{"formula": "BPS4 (boron thiophosphate)", "sg": "I-4", "xc": "PBEsol", "remark": "without LO-TO splitting", "highest phonon wavenumber at q = 0 (without LO–TO splitting) [cm^-1]": 674}
{"formula": "rhombohedral lanthanum aluminium oxide", "sg": "R-3c", "case": "P = 9 GPa", "xc": "PBEsol", "remark": "without LO-TO splitting", "highest phonon wavenumber at q = 0 (without LO–TO splitting) [cm^-1]": 807}
{"formula": "Lu3InC", "sg": "Pm-3m", "xc": "PBEsol", "remark": "without LO-TO splitting", "highest phonon wavenumber at q = 0 (without LO–TO splitting) [cm^-1]": 380}
{"formula": "MgCuO2", "sg": "P-4m2", "xc": "MACE-MPA-0 (machine-learned potential)", "remark": "without LO-TO splitting", "highest phonon wavenumber at q = 0 (without LO–TO splitting) [cm^-1]": 529}
{"formula": "Ta3VC4", "sg": "Cmmm", "xc": "r2SCAN", "remark": "without LO-TO splitting", "highest phonon wavenumber at q = 0 (without LO–TO splitting) [cm^-1]": 746}
{"formula": "GaAlP2", "sg": "P-4m2", "xc": "PBEsol", "remark": "without LO-TO splitting", "highest phonon wavenumber at q = 0 (without LO–TO splitting) [cm^-1]": 434}
{"formula": "rock-salt HfC", "sg": "Fm-3m", "xc": "PBE", "remark": "without LO-TO splitting", "highest phonon wavenumber at q = 0 (without LO–TO splitting) [cm^-1]": 426}
{"formula": "TaMoW2", "sg": "P4/mmm", "xc": "r2SCAN", "remark": "without LO-TO splitting", "highest phonon wavenumber at q = 0 (without LO–TO splitting) [cm^-1]": 234}
{"formula": "InGa2AlAs4", "sg": "P-4m2", "xc": "PET-OMAD-S (machine-learned potential)", "remark": "without LO-TO splitting", "highest phonon wavenumber at q = 0 (without LO–TO splitting) [cm^-1]": 359}
{"formula": "alpha-elemental tin", "sg": "Fd-3m", "xc": "PBEsol", "remark": "without LO-TO splitting", "highest phonon wavenumber at q = 0 (without LO–TO splitting) [cm^-1]": 183, "lab value": "Sn (alpha (diamond cubic), Fd-3m): highest zone-centre phonon 196.7 cm⁻¹ (film, 300 K, Raman mapping)"}
{"formula": "B2 ScAg", "sg": "Pm-3m", "xc": "PBEsol", "remark": "without LO-TO splitting", "highest phonon wavenumber at q = 0 (without LO–TO splitting) [cm^-1]": 167}
{"formula": "Nb4Al2CN", "sg": "P-3m1", "xc": "r2SCAN", "remark": "without LO-TO splitting", "highest phonon wavenumber at q = 0 (without LO–TO splitting) [cm^-1]": 650}